First-principles data

ZnO (zinc oxide) (P3m1) by LDA => theoretical bandgap 0.88 eV [experiment: ZnO (hexagonal): band gap = 3.2 eV (300 K, direct)]
MnFe2Pt2Pd5 (P4mm) by LDA => theoretical bandgap 0.00 eV
VZrHfS₆ (R3), constrained to the HfZrVSe₆ lattice by HSE06+D3(BJ) => theoretical bandgap 0.00 eV
vacancy-ordered double perovskite Rb₂SeBr₆, P = 4 GPa by HSE => theoretical bandgap 2.15 eV
AlPtZr (P6̄2m), -3% strain along the [11̄00] axis, no transverse cell relaxation by rev-vdW-DF2 => theoretical bandgap 0.00 eV
ScHf2NbO8 (I-4m2), on the lattice of AlHf2NbO8 by GGA-PBEsol => theoretical bandgap 3.05 eV
SnZr₃Se₂Te₆ (P2/m) by HSE => theoretical bandgap 0.00 eV
NiO (I4/mmm), spins up-up-down by PBEsol+U+SOC => theoretical bandgap 2.92 eV [experiment: NiO (Fm-3m): optical gap = 3.8 eV (at an unstated temperature, by optical reflectance)]
ZnNi₄Sc (F4̄3m) by SG4 => theoretical bandgap 0.00 eV
wurtzite ZnS (P63mc), started as wurtzite by GW (G0W0 from HSE06) => theoretical bandgap 3.89 eV [experiment: band gap = 3.91 eV (2H, 2 K, gap at Gamma)]
Al₃Mo₂ (I4/mmm), +1.2% isotropic strain within the (001) plane by OFR2 => theoretical bandgap 0.00 eV
Mo2Ru3Co3 (Amm2) by TM => theoretical bandgap 0.00 eV